Q: What does HSE give for Pd substituting for Si in Mg2SiO4 in Cmc21 (16.7% Pd)?
A: The lattice constant a is 2.791 Å, the lattice constant b is 9.429 Å, the lattice constant c is 9.437 Å, the mean distance from the doped site to its 6 nearest neighbours is 1.975 Å and the change in volume per atom is 2.618 %.

Q: What does MACE-MPA-0 (machine-learned potential) give for a neutral W vacancy in WZr3N6 in Cmc2_1 (40-atom cell, from the pure elements)?
A: The defect formation energy is 3.92 eV.

Q: What does rVV10 give for a neutral B-on-C antisite in alpha-UB2C (32-atom cell)?
A: The density of states within about 0.4 eV of the Fermi level is 0.949 states/eV per atom and the spin polarisation near the Fermi level is 19.52 %.

Q: What does GGA-PBEsol give for the (11-20) surface of Ti2MgC in R-3m (7.7 Å film)?
A: The density of states within about 0.2 eV of the Fermi level is 0.948 states/eV per atom.

Task: estimate the GGA-PBEsol result for Fe substituting for Sc in thortveitite (Sc2Si2O7) in C2/m (1 in 8).
Answer: substitution energy 6.75 eV

Q: What does HSE give for a Hg substitutional on Zn in ZnAuCsTe2 in C2/m (1 in 6)?
A: The calculated widest gap near the Fermi level is 1.846 eV and the calculated gap between filled and empty levels is 1.846 eV.

Task: estimate the TM result for PdIrMg4Ge2 in P-6m2.
Answer: density of states within about 0.4 eV of the Fermi level 0.194 states/eV per atom

Task: estimate the GFN1-xTB (tight binding) result for an Al substitutional on Nb in Nb3S4 in P6_3/m (1 in 12).
Answer: density of states within about 0.4 eV of the Fermi level 0.910 states/eV per atom

In the lab, NaO (P-62m) shows a volume of 12.48 Å³/atom (diffraction).
Q: What does MACE-MPA-0 (machine-learned potential) give for NaO in Cmce?
A: The volume is 13.9 Å³/atom.

Q: What does OFR2 give for the (0001) surface of HfCaO3 in R-3 (10.1 Å film) (remark: doubtful: it includes the strain energy of another functional's geometry)?
A: The surface energy is 0.97 J/m2.

Q: What does GGA-PBEsol give for a (100) film of HfZrZn4 (about 8 Å thick ({11-20} on the underlying hexagonal axes), with Li for the outermost Zn)?
A: The mean distance to the nearest neighbour is 2.600 Å, the height between the outermost atoms is 7.234 Å and the distance from a replaced site to the nearest atom of the rest of the film is 2.726 Å.

Task: estimate the AM05 result for Hg3STe2 in Cm.
Answer: calculated band gap 0.00 eV

Task: estimate the r²SCAN result for Ag3SiTe4 in Pmn2_1.
Answer: energy of formation -0.09 eV/atom

Task: estimate the r²SCAN result for a neutral Y vacancy (next to 6 Sb) in Y4Sb3Bi in Pm-3m (32-atom cell, from the pure elements).
Answer: defect formation energy 5.31 eV

Task: estimate the v2-sregTM result for a Fe substitutional on Co (next to 5 Si and 3 V) in Co2VSi3 in R3m (1 in 8).
Answer: density of states within about 0.4 eV of the Fermi level 0.566 states/eV per atom

Q: What does GGA-PBEsol give for a Sn substitutional on In (next to 1 In and 3 S) in GaIn3SeS3 in Pm (1 in 12) (remark: doubtful: it relaxed to a cell whose proportions differ from the given one's by over 8%)?
A: The substitution energy is 0.75 eV.